DFT-r2SCAN run on monoclinic CdCu2GeSeS3 (Cm) finished: theoretical Eg = 0.61 eV
DD-RSH-CAM with spin-orbit coupling run on tetragonal SnZn2S4 (I-42m) finished: theoretical Eg = 3.38 eV
r²SCAN+rVV10 run on tetragonal ordered Mg0.2Zn0.8O (I4/m) finished: theoretical Eg = 2.04 eV; vs expt.: Mg0.2Zn0.8O (alloy, wurtzite, P63mc): optical gap 3.75 eV (film, 300 K, nominal composition, Mg fraction 0.1725 by EDX, Tauc plot of absorption)
r²SCAN+rVV10 run on monoclinic CdAg2GeTe2S2 (C2) finished: theoretical Eg = 0.56 eV
DFT-HSE06 run on monoclinic Ba5Nb2O11 (C2/c) finished: theoretical Eg = 4.23 eV
DFT-HSE06 run on La2MgSnO6 (R-3) finished: theoretical Eg = 6.04 eV
r²SCANh run on rhombohedral Al2CaAs2 (R-3m) finished: theoretical Eg = 0.90 eV
DFT-r2SCAN run on hexagonal InNiPr (P-62m) (remark: 4f levels left out) finished: theoretical Eg = 0.00 eV
DD-r²SCANH with spin-orbit coupling run on cubic ordered Ga0.75Al0.25Sb (P-43m) finished: theoretical Eg = 0.80 eV
DD-RSH-CAM with spin-orbit coupling run on rhombohedral Sn2O3 (R-3) finished: theoretical Eg = 3.88 eV
GW (G0W0@r²SCAN) run on monoclinic BiYCaSe4 (P2/m), start: r²SCAN finished: theoretical Eg = 2.17 eV
DFT-r2SCAN run on orthorhombic LiRb2PO4 (Cmc2_1) finished: theoretical Eg = 5.36 eV
G0W0 with spin-orbit coupling run on LiZnN (F-43m) finished: theoretical Eg = 1.99 eV; vs expt.: band gap 1.98 eV (photoacoustic spectroscopy)
DD-r²SCANH with spin-orbit coupling run on tetragonal In2TeS2 (I4_1md) finished: theoretical Eg = 2.92 eV
DFT-HSE06 run on orthorhombic MgSrO2 (Pnma) finished: theoretical Eg = 5.28 eV
an optimally tuned hybrid with spin-orbit coupling run on ThTa2O7 (C2/m) finished: theoretical Eg = 4.76 eV